First-principles data

With hybrid DFT (HSE06), we obtain for Lu₅Y₅Ni₄Pt₄Au₂Sn₂Bi₄Sb₄ (I-4) a calculated E_gap of 0.4 eV.

Calculations on Mg2Pt3O8 (C2/m) with DD-r2SCANH with spin-orbit coupling yield a calculated E_gap of 3.5 eV.

With hybrid DFT (HSE06), we obtain for Ba₅In₂Se₆ (R-3m) a calculated E_gap of 1.6 eV.

With r2SCAN+D4, we obtain for Li₂I₃ (C2/m) a calculated E_gap of 1.9 eV.

Calculations on Cs₂SeO₄ (cesium selenate) (Pnma) with hybrid DFT (HSE06) yield a calculated E_gap of 6.0 eV.

Calculations on SrRe3OsSi2 (Amm2) with DFT (r2SCAN) yield a calculated E_gap of 0.0 eV.

Calculations on BaSrTh2V4O12 (Pm) with r2SCAN+U yield a calculated E_gap of 1.1 eV.

With hybrid DFT (HSE06), we obtain for Sn₁₁As₄ (F-43m) a calculated E_gap of 0.2 eV.

With r2SCAN+rVV10, we obtain for Re₂B (P6₃/mmc) a calculated E_gap of 0.0 eV. Experimentally, Re2B (hexagonal) has a band gap of 0 eV (a metal, no gap).

Calculations on Mg2HgCdZn2As4 (I41cd) with hybrid DFT (HSE06) yield a calculated E_gap of 0.7 eV.

Calculations on TiSn₄S₆ (Cc) with DD-RSH-CAM with spin-orbit coupling yield a calculated E_gap of 2.3 eV.

With hybrid DFT (HSE06), we obtain for Th3As4 (Pnma) a calculated E_gap of 0.0 eV. Measurements on Th3As4 (I-43d) find a band gap of 0.43 eV (experimental value quoted from the Gmelin handbook).